Hf4NiZn (#65) by MACE-MPA-0 (machine-learned potential) => formation energy -0.2 eV/atom
InSi2HS (P3m1) by PBEsol on HSE06 bands + SOC (remark: doubtful) => electron mobility at 300 K (mean over directions) 304.9 cm²/(V s), electron mobility at 300 K (in the basal plane) 321.3 cm²/(V s)
Sr2AgSb (#166) by DFT (r2SCAN) => density 5.368 g/cm³, mean distance to the nearest neighbour 3.438 Å, lattice constant a 5.615 Å, lattice constant c 13.76 Å, mean distance from the Sb site to its 6 nearest neighbours 3.438 Å
ordered Zr0.5Ti0.5O2 (#5), biaxially strained by -3% in the (001) plane by GW (G0W0 from PBE) => computed band gap 4.1 eV [experiment: unstrained Zr0.5Ti0.5O2 (alloy, Pbcn): band gap 3.65 eV (diffuse reflectance at room temperature)]
Cs2SiCl5I (#107) by DD-r2SCANH => computed smallest direct gap 4.797 eV
TaNb (Fd-3m) by DFT (LDA) (remark: without LO-TO splitting) => highest zone-center phonon 212 cm-1
ZrRu2Si (#225), -3% strain along the [001] axis, no transverse cell relaxation by LC-ωPBE => computed band gap 4.9 eV
B19 TiPt (Pmma), -1% biaxial strain in the (001) plane by r2SCAN+SOC => computed band gap 0.0 eV
Ge3C (#164) by HSE12s => computed band gap 0.0 eV
ordered CdS0.25Se0.75 (#47) by DFT-PBEsol (remark: without LO-TO splitting) => highest zone-center phonon 204 cm-1
ordered Cs0.5Rb0.5AuTeSe2 (#5), uniaxial [100] strain of +1% by HISS => computed band gap 2.0 eV
AgInAt4 (I-4) by DFT-PBEsol => formation energy -0.4 eV/atom
TiGeO4 (#65), lattice parameters set to HfGeO4 values by hybrid DFT (HSE06) => computed smallest direct gap 2.563 eV
MnSnF6 (#2) by PET-OMat-S (machine-learned potential) => volume 16 Å³/atom [experiment: MnSnF6 (R-3): volume 14.93 Å³/atom (diffraction)]
AcScTeO6 (#149), uniaxial [0001] strain of -2% by hybrid DFT (HSE06) => lattice constant a 5.388 Å, lattice constant c 5.198 Å, density 6.298 g/cm³, mean distance to the nearest neighbour 2.008 Å, shortest distance from Ac to its first shell of neighbours 2.529 Å, longest distance from Ac to its first shell of neighbours 2.529 Å
ordered Hf0.5Zr0.25Ti0.25O2 (#65) by hybrid DFT (HSE06) => formation energy -3.6 eV/atom
SrPbSe2 (#123) by WC => elastic Debye temperature 221.2 K
SrAg5 (P6/mmm), on the lattice of SrMg5 by PET-OMat-S (machine-learned potential) => lowest optical phonon at the zone centre (negative if imaginary) 28.92 cm⁻¹
Zn3S2Se (#71) by WC => density of states within about 0.2 eV of the Fermi level 0.209 states/eV per atom
KCaBiI6 (P312), +1.6% biaxial strain in the (0001) plane by DFT-PBEsol => energy relative to the unstrained cell 1.583 meV/atom, mean in-plane stress, positive in tension 0.353 GPa
PbBiO2I (#107) by DFT-PBEsol => computed band gap 1.7 eV [experiment: PbBiO2I (I4/mmm): optical gap 1.92 eV (powder, diffuse reflectance)]
AgPdH3 (P63/mmc) by DFT (LDA) => volume 9 Å³/atom
LaPt2Si (R-3m) by BLYP+SOC => computed band gap 0.0 eV
InGeS3 (#12), biaxially strained by -2% in the (001) plane by r2SCAN+D3(BJ) (remark: doubtful: two programs disagree under rVV10) => computed band gap 1.3 eV
MgZnO2 (C2/m), at 5 GPa by DFT (r2SCAN) => computed band gap 3.1 eV [experiment: Mg0.5Zn0.5O (alloy): band gap 4.5 eV (film)]
ordered Si0.5Ge0.5O2 (#9) by DFT (r2SCAN) => volume 16 Å³/atom
InAgAs2 (#10) by DFT (LDA) => density of states within about 0.2 eV of the Fermi level 0.410 states/eV per atom
BaLuAgSe3 (#63) by DFT-PBEsol => formation energy -1.5 eV/atom
ScHfMo4 (F-43m) by HISS => lowest optical phonon at the zone centre (negative if imaginary) 145.8 cm⁻¹
BaRu2C2 (#139) by PET-OMat-S (machine-learned potential) => lowest optical phonon at the zone centre (negative if imaginary) 23.15 cm⁻¹
ZrIrRhIn (I-4m2) by hybrid DFT (HSE06) => volume 17 Å³/atom
Ni6SnSb (#187) by DFT (r2SCAN) => lowest optical phonon at the zone centre (negative if imaginary) 104.8 cm⁻¹